Simulation summary

r2SCAN gives HfSiS [P4/nmm] a volume per atom of 16.6 Å^3/atom. In experiments on it, the volume is 16.52 Å³/atom (diffraction).
at 0 K, r2SCAN predicts that TlTeO2F [Cm, #8] has a largest component of the clamped Pockels tensor of 12.83 pm/V, a maximum clamped electro-optic figure of merit n³r of 90.5 pm/V and a maximum clamped electro-optic figure of merit n³r/ε (ε along the field) of 7.62 pm/V.
HSE06 gives Ga2Hg3S2Br4 [Pnnm, #58] a theoretical energy band gap of 2.93 eV.
r2SCAN predicts that Li5NCl2 [R-3m] has a volume per atom of 13.6 Å^3/atom.
HSE06 gives NbCa3LiN4 [I41/a, #88] a theoretical Eg^dir of 2.89 eV.
r2SCAN gives MgThH6 [R-3m, #166] (temperature: 600, doping: 21) an inertial (conductivity) effective mass at 10²¹ electrons/cm³ and 600 K of 0.76 mₑ, an n-type Fermi surface complexity factor Nv*K* (10²¹ cm⁻³, 600 K) of 5.7, a best-axis power factor S²σ at optimal electron doping at 600 K for a relaxation time of 10 fs of 60.5 μW/(cm K²), a conductivity effective mass m*c at 600 K for a hole concentration of 10²¹ cm⁻³ of 1.42 mₑ, a Fermi surface complexity factor at a hole concentration of 10²¹ cm⁻³ and 600 K of 7.2 and a maximum p-type power factor along the best axis at 600 K (τ = 10 fs) of 90.7 μW/(cm K²).
derived from a calculation of effective masses (r2SCAN on HSE06+D3's structure, without spin-orbit coupling) gives NbS2Br2 [C2/m, #12] a limited conduction-band density-of-states mass md from r²SCAN of 1.17 mₑ.
HSE06 gives Ba2SeCl2 [P-4m2, #115] a theoretical energy band gap of 2.49 eV.